GGA-PBEsol run on BiAgCs2Cl6 double perovskite (remark: without LO-TO splitting) finished: highest Γ-point phonon frequency = 273 cm⁻¹ [experiment: highest zone-centre phonon 282 cm⁻¹ (powder, Raman)]
SevenNet-l3i5 (machine-learned potential) run on Al8CuCoRh2Ru4 [Cmmm, #65] (remark: without LO-TO splitting) finished: highest Γ-point phonon frequency = 375 cm⁻¹
GGA-PBEsol run on GaInAsSb [R3m, #160] (remark: without LO-TO splitting) finished: highest Γ-point phonon frequency = 240 cm⁻¹
GGA-PBEsol run on thortveitite-type Ca2As2O7 (remark: without LO-TO splitting) finished: highest Γ-point phonon frequency = 907 cm⁻¹
r²SCAN run on CsCl-type AlNi (remark: without LO-TO splitting) finished: highest Γ-point phonon frequency = 311 cm⁻¹
PET-MAD-S 1.6 (machine-learned potential) run on AlB4P5 [R3m, #160] (remark: without LO-TO splitting) finished: highest Γ-point phonon frequency = 785 cm⁻¹
PET-MAD-S 1.6+D3(BJ) (machine-learned potential) run on trigonal Te (remark: without LO-TO splitting) finished: highest Γ-point phonon frequency = 136 cm⁻¹ [experiment: highest zone-centre phonon 142 cm⁻¹ (Raman)]
LDA run on Zr2CaSrO6 [Imm2, #44], at p = 15 GPa (remark: without LO-TO splitting) finished: highest Γ-point phonon frequency = 872 cm⁻¹